Calculated properties

We ran DFT (LDA) on hexagonal Na3P (P6_3/mmc) and found that its volume is 21.9 Å³/atom. Measurements on Na3P (P63/mmc) find a volume of 23.32 Å³/atom (165 K, diffraction). We ran MACE-MPA-0 (machine-learned potential) on cubic LiPtAgGa (F-43m) and found that its shear modulus (Hill average) is 12.93 GPa, its Young's modulus (Hill average) is 37.14 GPa, its elastic constant C11 is 99.64 GPa, its elastic constant C12 is 96.90 GPa, its elastic constant C44 is 36.76 GPa and its Poisson's ratio (Hill average) is 0.437.